Simulation summary

Task: estimate the GGA-PBE result for beta-Si3N4 (P63/m).
Answer: volume per atom 10.6 Å³ per atom
Measurements on it find a volume of 10.39 Å³/atom (150 K, diffraction).

Task: estimate the GGA-PBE result for Pb5C3Ge2 (R3m) (under 3 GPa pressure).
Answer: volume per atom 22.6 Å³ per atom

Task: estimate the AM05 result for tungsten (W).
Answer: density of states N(E) averaged over approximately EF ± 0.2 eV 0.440 states/eV per atom and Fermi velocity averaged over the Fermi surface 8.290 10⁵ m/s

Task: estimate the GGA-PBE result for Mg4HfN4 (P-43m).
Answer: conduction-band effective mass 0.34 m_e

Q: What does GGA-PBEsol give for NiCu2Co (Cm)?
A: The density of states N(E) averaged over approximately EF ± 0.2 eV is 0.916 states/eV per atom, the Fermi velocity averaged over the Fermi surface is 2.634 10⁵ m/s, the spin polarisation in the vicinity of the Fermi level is -61.39 % and the maximum spin magnetic moment on a single atom is 1.603 Bohr magnetons.

Q: What does HSE06 hybrid DFT give for ordered MoSe1.25Te0.75 (Pm) (-1% equibiaxial strain in (001))?
A: The calculated bandgap is 1.11 eV.

Task: estimate the GGA-PBEsol result for rutile-type zinc difluoride.
Answer: mean NN distance 2.028 angstrom, lattice parameter a 4.721 angstrom, c 3.138 angstrom and mean distance d_avg of the 6 nearest atoms from the Zn site 2.039 angstrom
Experimentally, it has a = 4.715, c = 3.131 Å.

Q: What does PET-OMat-S (machine-learned potential) give for Al4GaInSb6 (P3m1)?
A: The bulk modulus is 45 GPa.

Q: What does PET-MAD-S 1.6 (machine-learned potential) give for ordered Sc0.8In0.2N (Immm) ((010) plane strained biaxially by +1.6%, remaining dimensions unchanged)?
A: The elastic strain energy is 8.218 meV per atom and the average in-plane stress (tensile positive) is 6.782 GPa.

Task: estimate the r2SCAN+D3(BJ) result for tin(IV) selenide (SnSe2) (Ibam).
Answer: volume per atom 32.8 Å³ per atom
In the lab, SnSe2 (P-3m1) shows a volume of 25.64 Å³/atom (diffraction).

Q: What does GGA-PBE give for L12 InPt3 (Pm-3m) (+0.8% equibiaxial strain in (111))?
A: The electronic density of states at the Fermi level N(EF) is 0.867 states/eV per atom, the Fermi velocity averaged over the Fermi surface is 3.700 10⁵ m/s, the elastic strain energy is 2.076 meV per atom and the average in-plane stress (tensile positive) is 2.433 GPa.

Task: estimate the GGA-PBEsol result for Pd3PtSiGe3 (Pm).
Answer: mean distance d_avg of the 10 nearest atoms from the Pd site 2.709 angstrom